DFT results

compound & space group & case & functional & remark & result & experiment \\
\hline
HfAu$_{5}$ & C2/m, monoclinic & neutral vacancy on the Au sublattice (V$_{\mathrm{Au}}$) (site 2 of 3), 36-atom supercell & HSEsol & - & average DOS within approximately ±0.4 eV of the Fermi level 0.354 states/eV per atom & - \\
Mn6BGe2 & P-62m & neutral Mn vacancy (13-fold site), 27-atom cell & DFT-PBEsol & doubtful & average DOS within approximately ±0.4 eV of the Fermi level 0.863 states/eV per atom; spin polarization near the Fermi level 42.36 %; total spin magnetic moment of the cell 14.23 μB; maximum atom-resolved spin moment 2.551 μB & - \\
NbW$_{3}$Se$_{4}$Te$_{4}$ & P3m1, trigonal & neutral W-on-Se antisite defect (W$_{\mathrm{Se}}$) (site 2 of 4), 36-atom supercell & DFT-r2SCAN & - & average DOS within approximately ±0.4 eV of the Fermi level 0.337 states/eV per atom & - \\
Ba5Ga5Sn & P-6m2 & - & DFT-PBEsol & doubtful & average DOS within approximately ±0.4 eV of the Fermi level 0.415 states/eV per atom & - \\
Hf2ZrTi5N8 & R3m & W substituting for Ti (site 5 of 5), 6.67% W & DFT-HSE06 & - & average DOS within approximately ±0.4 eV of the Fermi level 0.299 states/eV per atom & - \\
La3GeN & C2/m & - & HSEsol & - & average DOS within approximately ±0.4 eV of the Fermi level 0.607 states/eV per atom & - \\
SrMgHfPt$_{2}$ & I$\bar{4}$m2, tetragonal & Co-on-Pt substitution (Co$_{\mathrm{Pt}}$), site fraction 1/10 & HISS & - & average DOS within approximately ±0.4 eV of the Fermi level 0.447 states/eV per atom & - \\
Ca$_{2}$RuRh$_{3}$Si$_{4}$ & P$\bar{4}$m2, tetragonal & Ir-on-Rh substitution (Ir$_{\mathrm{Rh}}$) (site 2 of 3), site fraction 1/12 & DFT-HSE06 & - & average DOS within approximately ±0.4 eV of the Fermi level 0.277 states/eV per atom & - \\
Hf$_{3}$CdHg$_{2}$Ga$_{6}$ & C2/m, monoclinic & - & DFT-r2SCAN & - & average DOS within approximately ±0.4 eV of the Fermi level 0.307 states/eV per atom; E$_{mix}$ (ref. HfHgGa$_{2}$ and HfCdGa$_{2}$, both P4/mmm) -0.216 meV per atom & - \\
Nb$_{2}$WMo$_{4}$ & Fmm2, orthorhombic & Ta-on-Nb substitution (Ta$_{\mathrm{Nb}}$) (next to 2 Mo, 4 Nb and 2 W), x_Ta = 25% & HISS & - & average DOS within approximately ±0.4 eV of the Fermi level 0.436 states/eV per atom & - \\
face-centered cubic Co & - & - & OFR2 & - & average DOS within approximately ±0.4 eV of the Fermi level 1.019 states/eV per atom; spin polarization near the Fermi level -71.55 %; maximum atom-resolved spin moment 1.665 μB & Co (cubic close-packed (fcc), nanocrystalline, Fm-3m): ordered moment 1.8 μB (film, 21.6 nm, for Co, 300 K, SQUID magnetometry) \\
HfPtAl & P$\bar{6}$2m, hexagonal & Co-on-Pt substitution (Co$_{\mathrm{Pt}}$) (next to 3 Al and 6 Hf), site fraction 1/9 & rMS-RPBEl & - & average DOS within approximately ±0.4 eV of the Fermi level 0.360 states/eV per atom & - \\
BaAu2GaSi & P4/nmm & neutral Ba vacancy, 30-atom cell & OFR2 & - & average DOS within approximately ±0.4 eV of the Fermi level 0.509 states/eV per atom & - \\
Hf$_{3}$Te$_{2}$ & I4/mmm, tetragonal & Na-on-Hf substitution (Na$_{\mathrm{Hf}}$) (13-fold site), site fraction 1/15 & r2SCAN+rVV10 & - & average DOS within approximately ±0.4 eV of the Fermi level 0.475 states/eV per atom & - \\
SrNi$_{4}$O$_{8}$ & R$\bar{3}$m, rhombohedral & Si-on-O substitution (Si$_{\mathrm{O}}$) (site 1 of 2), site fraction 1/16 & DFT-r2SCAN & - & average DOS within approximately ±0.4 eV of the Fermi level 0.265 states/eV per atom; spin polarization near the Fermi level 87.08 %; total spin magnetic moment of the cell 10 μB; maximum atom-resolved spin moment 1.364 μB & - \\
La$_{2}$Au$_{4}$CuGa$_{3}$ & P$\bar{4}$m2, tetragonal & Pd-on-Au substitution (Pd$_{\mathrm{Au}}$) (site 3 of 3), x_Pd = 25% & DFT (LDA) & - & average DOS within approximately ±0.4 eV of the Fermi level 0.573 states/eV per atom & - \\